DFT results

GGA-PBE predicts that In7P5As2 [R3m, No. 160] has a lattice parameter a of 4.261 Å and a length of lattice vector c of 73.03 Å. GGA-PBEsol gives CsSbO2 [C2/c, No. 15] a lattice parameter a of 8.084 Å, a b of 9.813 Å, a length of lattice vector c of 5.586 Å, a density ρ of 5.082 g/cc, an average distance from each atom to its closest neighbor of 2.230 Å and a β (conventional cell) of 122.3 °. Measurements on it find a = 8.102, b = 9.772, c = 5.576 Å (single crystal, 293 K, single-crystal X-ray diffraction, on the paper's own axes). GGA-PBE predicts that C incorporated on the N sublattice (site 4 of 8) in In3Ga4AlN8 [Pm, No. 6] (6.25% C doping) has a lattice parameter a of 5.797 Å, a b of 3.330 Å, a length of lattice vector c of 10.93 Å, a mean distance between the dopant and its 4 nearest neighbours of 2.068 Å and a change in cell volume per atom of 0.715 %. r²SCAN predicts that CoNi3Si2 [Pmc2_1, No. 26] has a lattice parameter a of 3.647 Å, a b of 7.005 Å and a length of lattice vector c of 4.972 Å.